YCu, (110) film, approx. thickness 7 Å, Gd instead of the outermost Y
functional: PBE
remark: doubtful
density of states within about 0.2 eV of the Fermi level: 1.327 states/eV per atom
spin polarisation near the Fermi level: -19.99 %

niningerite (magnesium sulfide), (001) surface plane, 10.4 Å thin film
functional: r2SCAN
ionization potential: 5.8 eV

(11-20)-oriented Ga2TeSe surface in No. 166, 7.9 Å thin film
functional: PBE+D3(BJ)
remark: doubtful
density of states within about 0.2 eV of the Fermi level: 0.452 states/eV per atom

MgSnSSe in No. 160
functional: HSEsol
calculated band gap: 0.7 eV

RhCo2 in No. 164
functional: PBE
volume: 12 Å³/atom

(010)-oriented W2MoGeSi5 surface in No. 8, 4.6 Å thin film
functional: PBE
density of states within about 0.2 eV of the Fermi level: 0.515 states/eV per atom

KNa2TaNb2O9 in Pm
functional: revTPSS
calculated band gap: 2.0 eV

YInGa2Al4O12 in No. 146
functional: r2SCAN
remark: doubtful: it includes the strain energy of another functional's geometry
energy of mixing from YGaAl2O6 and InGaAl2O6 in the R32 structure: -2.783 meV/atom

C49 TiSi2 in Cmcm, (001) surface, 7.2 Å film
functional: LDA
work function: 4.7 eV
measured: TiSi2 (Fddd): work function = 4 eV

CaHgBi in No. 216, Cd-on-Hg substitution (CdHg), substitution level 1/8
functional: r2SCAN
density of states within about 0.4 eV of the Fermi level: 0.511 states/eV per atom

W3Ge2Si4 in No. 42
functional: rev-vdW-DF2
density of states within about 0.2 eV of the Fermi level: 0.142 states/eV per atom

BaMn2As2 in I4/mmm
functional: PBE
largest spin moment on one atom: 3.688 μB
measured: ordered moment = 3.88 μB (tetragonal ThCr2Si2-type, for Mn, 10 K, neutron powder diffraction)